Calculations on Ge2SnSSe2 in C2 (C2 order with 56% unlike pairs) with HSE06 yield a calculated bandgap of 0.37 eV.
With GAM, we obtain for ordered SnS0.2Te0.8 in R-3m (+2% biaxial strain in the (10-10) plane, other dimensions held) a calculated bandgap of 0.29 eV.
With PBEsol, we obtain for Y2RuZnC in P4/mmm (-1% biaxial strain in the (100) plane) a calculated bandgap of 0.00 eV.
Calculations on C3F5AuClN in P21/m with LDA yield a calculated bandgap of 3.20 eV.
Calculations on Si7C5Ge2 in R3m (at 2 GPa) with BEEF-vdW yield a calculated bandgap of 0.00 eV.
With HSE06, we obtain for Cd2OTe in I-42d a calculated bandgap of 0.46 eV.
With HSE06@PBE, we obtain for a sheet of BiSb3SeTe5 (+2% uniaxial strain in its plane, at right angles to a shortest lattice vector) a calculated bandgap of 1.00 eV.
With PBEsol, we obtain for Ni7GaAs2 in I4/mmm (+2% biaxial strain in the (001) plane, other dimensions held) a calculated bandgap of 0.00 eV.
Calculations on B4NP2As in P3m1 (at 5 GPa) with r2SCAN0 yield a calculated bandgap of 1.44 eV.
With HSE06, we obtain for CdHfF6 in R-3 (at 6 GPa) a calculated bandgap of 7.92 eV.
With HSE06, we obtain for La6GePb2 in Amm2 a calculated bandgap of 0.00 eV.
Calculations on LaTlSeTe in R3m with PBEsol yield a calculated bandgap of 1.12 eV.
With HSE06, we obtain for TiSn3S7Te in P3m1 (-1.2% uniaxial strain along [11-20]) a calculated bandgap of 0.00 eV.
Calculations on Ag2GeSTe2 in Cmc21 (-1.6% uniaxial strain along [100]) with HSE06 yield a calculated bandgap of 0.59 eV.
Calculations on TaCo4Al5 in P4/mmm (-0.5% biaxial strain in the (001) plane) with r²SCAN yield a calculated bandgap of 0.00 eV.
With DD-RSH-CAM, we obtain for ScGaWO6 in P-31c a calculated bandgap of 4.99 eV.
Calculations on Ba2NiZn3Si2 in P3m1 with r²SCAN yield a calculated bandgap of 0.00 eV.
Calculations on CoNiCu in P3m1 (at 8 GPa) with rSCAN yield a calculated bandgap of 0.00 eV.
With r2SCANh, we obtain for wurtzite ZnSe in P63mc (+3% uniaxial strain along [11-20]) a calculated bandgap of 2.34 eV. Experiment gives unstrained ZnSe (wurtzite, P63mc) a band gap of 2.8 eV.
Calculations on TeF6 in Im-3m (at 6 GPa) with GW (G₀W₀@PBE) yield a calculated bandgap of 9.75 eV.
With HSE06, we obtain for Cd3Be5S4Se4 in P3m1 (at 8 GPa) a calculated bandgap of 1.51 eV.
Calculations on Nb3Ir in Pm-3n with HSE06 yield a calculated bandgap of 0.00 eV. When it is measured, the band gap is 0 eV (a metal, no gap).
Calculations on Fe4Ir2GaSn in P-4m2 with HSE06 yield a calculated bandgap of 0.00 eV.
Calculations on ordered Ga0.5Al0.5As in P3m1 with HLE17 yield a calculated bandgap of 1.10 eV.